Calculated properties

Within r2SCAN, ordered Hf₀.₂₅Zr₀.₇₅S₂ [R-3m] (remark: doubtful: the gap is so narrow that the bands may be inverted) is found to have an electron band mass of 0.58 m₀.

Within PBEsol, LaAlO₃ (lanthanum aluminate) [P3m1] (remark: doubtful: it includes the strain energy of another functional's geometry) is found to have a ΔHf of -2.78 eV per atom. In experiments on La2Al2O6 (R-3c), the formation enthalpy is -3588 kJ/mol (298 K).

Within r2SCAN, Au₅Ag₃Sn₈ [P-3m1] is found to have a density of electronic states g(E) within roughly 0.4 eV on either side of the Fermi level of 0.337 states/eV per atom.

Mg₂GeO₄ (magnesium orthogermanate) [P-3m1] (biaxial ε∥ = +1%, (0001) plane) was studied in PBE, where its minimum optical phonon frequency ω_min at the Γ point (imaginary modes negative) equals 126.0 1/cm, its ε∞ (isotropic average) equals 3.140, its static refractive index n(0) averaged over directions equals 1.772 and its optical anisotropy Δn (ne − no) equals 0.068. As measured, unstrained Mg2GeO4 (Fd-3m) has a refractive index of 1.769 (powder, at 589 nm, grain immersion in white light).

Pb₂Si₃C₄Ge [P3m1] was studied in r²SCAN+rVV10, where its density of electronic states g(E) within roughly 0.2 eV on either side of the Fermi level equals 0.146 states/eV per atom.

Within PBE, a sheet of TiVSe2Te2 (+1% biaxial strain in its plane) is found to have a density of electronic states g(E) within roughly 0.2 eV on either side of the Fermi level of 0.515 states/eV per atom, an electron spin polarization in an energy window around EF of 49.99 % and a max. atomic spin moment ms of 1.203 μB.

Within HSE06, W₂MoSi₆ [C222] is found to have a calculated Eg^dir of 1.038 eV.

Within revPBE, fluorite-type nickel disilicide (-2% axial strain in the [001] direction) (remark: without LO-TO splitting) is found to have a highest optical phonon frequency at Γ of 334 1/cm.

Within PBEsol, vacancy-ordered double perovskite cesium tellurium chloride [Fm-3m] (+2% biaxial (001) strain at constant perpendicular cell length) is found to have a calculated VBM–CBM gap of 2.63 eV. Measurements on unstrained Cs2TeCl6 (Fm-3m) find an optical gap of 3.15 eV (powder, 300 K, UV-vis absorption).

Within PBEsol, ZnC2Se2 [Pc] (-2.4% biaxial strain in the (010) plane) is found to have a maximum first-shell bond length around zinc of 2.474 Å and a strain perpendicular to the (010) plane of 1.684 %.

InGa₂N₂Sb [Imm2] (biaxial ε∥ = +2%, (001) plane) was studied in PBEsol, where its maximum first-shell bond length around gallium equals 1.936 Å and its strain perpendicular to the (001) plane equals -1.603 %.

Within PBEsol, CaTiO₃ (calcium titanate) [R-3] (remark: doubtful) is found to have an electron band mass of 2.65 m₀.